## Al2CS (R-3m)
DFT (r2SCAN) results
mean atomic volume: 12.0 Å3/atom

## La2Si2O7 (C2/m)
DFT (r2SCAN) results
mean atomic volume: 14.7 Å3/atom
measured: La2Si2O7 (P-1): volume = 13.17 Å³/atom (diffraction)

## InAl4AsSb4 (Imm2)
DFT (r2SCAN) results
mean atomic volume: 29.2 Å3/atom

## TaMo2Se2Te4 (P3m1)
rev-vdW-DF2 results
mean atomic volume: 24.9 Å3/atom

## CdTe (P-3m1)
rev-vdW-DF2 results
mean atomic volume: 33.7 Å3/atom
measured: CdTe (F-43m): volume = 34.01 Å³/atom (diffraction)

## Mn5CoNi (R3m), +1% biaxial strain in the (0001) plane
MEAM (force field) results
mean atomic volume: 12.2 Å3/atom

## Hf3WN6 (Cmc21)
PET-OMAD-S (machine-learned potential) results
mean atomic volume: 11.9 Å3/atom

## Si5C2Sn3 (Cm), at p = 10 GPa
DFT (r2SCAN) results
mean atomic volume: 17.1 Å3/atom

## Sr4PBiO (I4mm)
vdW-DF-cx results
mean atomic volume: 28.8 Å3/atom

## Nb2Co3Cu (R-3m)
mBEEF results
mean atomic volume: 12.4 Å3/atom

## PdAl (Cmcm)
DFT (r2SCAN) results
mean atomic volume: 14.8 Å3/atom

## La3Rh2CdGa2 (Amm2)
DFT (PBEsol) results
mean atomic volume: 23.2 Å3/atom

## Ru4Co3 (I4/mmm)
PET-OMat-S (machine-learned potential) results
mean atomic volume: 12.6 Å3/atom

## Sr2HfIrO6 (C2/m), at p = 10 GPa
DFT (r2SCAN) results
mean atomic volume: 12.4 Å3/atom

## Mg2Ge3 (C2/m)
DFT-LDA results
mean atomic volume: 18.7 Å3/atom

## C2ZnN2S2 (C2/m), at p = 0.5 GPa
rVV10 results
mean atomic volume: 16.5 Å3/atom

## In4BNP4 (R3m)
PET-OMat-S (machine-learned potential) results
mean atomic volume: 21.2 Å3/atom

## W3MoSi2 (Fmm2), uniaxial strain ∥ [100]: +2%
DFT (PBEsol) results
mean atomic volume: 14.4 Å3/atom

## C10H8Br2Cl2N2Pt (P-1)
r²SCAN+D3(BJ) results
mean atomic volume: 12.8 Å3/atom
measured: volume = 13.07 Å³/atom (150 K, diffraction)

## GeIrF6 (P3)
DFT (r2SCAN) results
mean atomic volume: 12.9 Å3/atom

## c-Zr3N4 (I-43d)
SevenNet-l3i5 (machine-learned potential) results
mean atomic volume: 11.3 Å3/atom
measured: volume = 10.94 Å³/atom (diffraction)

## Hf2FePtSb2 (I-42d), -1.2% biaxial strain in the (001) plane
r²SCAN+rVV10 results
mean atomic volume: 19.4 Å3/atom

## Ta4WMo3 (Fmmm)
MACE-MPA-0 (machine-learned potential) results
mean atomic volume: 16.9 Å3/atom

## OCl2 (I41/amd), at p = 0.5 GPa
r²SCAN+D3(BJ) results
mean atomic volume: 20.5 Å3/atom

## Pb4Ge3Sn (Amm2), at p = 1 GPa
DFT-LDA results
mean atomic volume: 31.1 Å3/atom

## B2 IrAl (Pm-3m), uniaxial strain ∥ [001]: +0.75%
PET-OMAD-S (machine-learned potential) results
mean atomic volume: 13.4 Å3/atom

## rock-salt TiC
PET-OMAD-S (machine-learned potential) results
mean atomic volume: 9.9 Å3/atom
measured: volume = 10.13 Å³/atom (diffraction)

## Lu2AlSi2 (Immm)
DFT (PBEsol) results
mean atomic volume: 18.5 Å3/atom
measured: volume = 19.07 Å³/atom (diffraction)

## Cd6OTe5 (P3m1)
hybrid DFT (HSE06) results
mean atomic volume: 32.1 Å3/atom

## MnVSe3 (P21/m)
r²SCAN+rVV10 results
mean atomic volume: 20.3 Å3/atom

## Sr2IrPt3Tl4 (P-4m2)
PET-OMAD-S (machine-learned potential) results
mean atomic volume: 23.3 Å3/atom

## Sr2ZnWO6 (I4/m)
DFT (r2SCAN) results
mean atomic volume: 12.6 Å3/atom
measured: Sr2ZnWO6 (Fm-3m): volume = 12.59 Å³/atom (diffraction)